Simulation summary

| Formula | Symmetry | System | Functional | Remark | V/N [A^3/atom] | lab value |
|---|---|---|---|---|---|---|
| L10 FeNi | P4/mmm, No. 123 | - | PBEsol | - | 10.7 | volume = 11.49 Å³/atom (diffraction) |
| trigonal LaYSn2Sb2O12 | P31m, No. 157 | - | TPSS | - | 14.2 | - |
| trigonal ordered Si0.5Ge0.5S2 | P-3m1, No. 164 | - | rVV10 | - | 19.5 | - |
| tetragonal MoPd5Si4 | P4/mmm, No. 123 | - | MACE-MPA-0 (machine-learned potential) | - | 14.1 | - |
| Sc2Mn3Fe | P63/mmc | - | HSE06 | doubtful | 18.9 | - |
| monoclinic Ta5W2 | C2/m, No. 12 | -1.5% equibiaxial strain in (001) | HSE06 | - | 17.1 | - |
| monoclinic BaPd2S4 | P21/m, No. 11 | - | PBEsol | - | 21.5 | - |
| monoclinic Sc5Co | C2/m, No. 12 | +1% equibiaxial strain in (001) | PBEsol | - | 20.9 | - |
| In5SnBi2AsTe | P1 | - | PBEsol | - | 35.0 | - |
| δ′-NbN | - | uniaxially strained by +3% along [11-20] | PBEsol | - | 10.6 | unstrained NbN (P63/mmc): volume = 10.55 Å³/atom (diffraction) |
| trigonal TiAg4Cu5 | P3m1, No. 156 | - | EAM (force field) | - | 15.0 | - |
| triclinic C14H14N4O6 | P-1, No. 2 | at 6 gigapascals | r2SCAN+D3(BJ) | - | 7.3 | C14H14N4O6 (P-1) at ambient pressure: volume = 9.58 Å³/atom (150 K, diffraction) |
| Nb8Ag | I4/mmm | - | vdW-DF2 | - | 19.3 | - |
| B1 CdO | - | +0.8% equibiaxial strain in (001) | optB86b-vdW | - | 13.4 | unstrained CdO (Fm-3m): volume = 12.94 Å³/atom (diffraction) |
| cubic UNi4Al | F-43m, No. 216 | +3% equibiaxial strain in (001) | MACE-MPA-0 (machine-learned potential) | - | 14.0 | - |
| monoclinic C6H18I2N2Pd | C2/m, No. 12 | - | rVV10 | - | 11.4 | - |